First-principles data

Eu2AsBr in R-3m by r2SCAN+rVV10 => net magnetization 3.50 μB/atom
Fe2MnSn in I4mm by DFT-r2SCAN => net magnetization 0.00 μB/atom; vs measured: Fe2MnSn (P63/mmc): saturation moment per atom = 1.468 μB (polycrystal, 10 K)
MoCr2PtN in P4/mmm by DFT-r2SCAN => net magnetization 0.00 μB/atom
Mo2OF8 in C2/m by r2SCAN+U+rVV10 => net magnetization 0.18 μB/atom
PaAsSe in I4/mmm by DFT-r2SCAN => net magnetization 0.00 μB/atom
MoCrPd6 in P4/mmm by DFT-r2SCAN => net magnetization 0.00 μB/atom
Cs2PuS3 in P21/m by r2SCAN+rVV10 => net magnetization 0.67 μB/atom
Rb2CuCr4O14·2H2O in P-1 by DFT-r2SCAN => net magnetization 0.04 μB/atom